Calculated properties

Ga2Al2AsBi3 (P3m1) by PET-OMat-S (machine-learned potential) (remark: metallic, and in good metals electrons carry most of the heat; the lattice part leaves out scattering by electrons, so may be too high) -> minimum optical phonon frequency ω_min at the Γ point (imaginary modes negative) 27.26 cm⁻¹, average lattice thermal conductivity at 300 K 5.862 W/(m·K), lattice thermal conductivity κ_⊥ (normal to c) at 300 K 6.196 W/(m·K), κ_L along the c axis at 300 K 5.192 W/(m·K), isotopically pure lattice thermal conductivity κ_pure at 300 K, averaged over x, y and z 5.874 W/(m·K)
WAu2Ag (P4/mmm) by HSE06 -> θ_D from the mean sound velocity 222.3 K
ZnSnP2 (P-4m2), -1% biaxial strain in the (001) plane by MACE-MPA-0 (machine-learned potential) -> strain energy E_s 1.491 meV atom⁻¹, avg. in-plane stress (+ = tension) -1.024 GPa
NaYSeTe (I212121) by rev-vdW-DF2 (remark: doubtful: it includes the strain energy of another functional's geometry) -> E_f -1.3 eV/atom
CsSrH2F (P4/mmm) by r²SCAN -> minimum optical phonon frequency ω_min at the Γ point (imaginary modes negative) 44.71 cm⁻¹, average ε_∞ 2.742, long-wavelength index of refraction (isotropic average) 1.656, double refraction (n_e − n_o) -0.012
Cd4SnS5 (I4/mmm) by LDA -> N(E) within ~0.2 eV of E_F 0.143 states/eV per atom
ordered Sn0.2Si0.3Ge0.5 (R3m), shear strain of +2.25% between the [0001] and [1-100] directions by GFN1-xTB (tight binding) -> strain energy E_s 1.000 meV atom⁻¹, shear stress σ_s 0.568 GPa
ordered TaNbGe0.5Si0.5 (P4mm) by SevenNet-0 (machine-learned potential) -> E_f -0.4 eV/atom
InGa3NP2As (Pmm2) by GW (G0W0 from r²SCAN) -> calculated E_gap 0.7 eV
rock-salt yttrium mononitride, +0.5% (001) biaxial strain by r²SCAN -> minimum optical phonon frequency ω_min at the Γ point (imaginary modes negative) 181.8 cm⁻¹
In2Ga3BP6 (Pmm2) by PET-OMat-S (machine-learned potential) -> E_f -0.2 eV/atom
zinc-blende GaN (F-43m), at 12 GPa by PBEsol -> cell volume per atom 11 Å³ per atom; vs lab value: GaN (P63mc) at ambient pressure: volume = 11.52 Å³/atom (diffraction)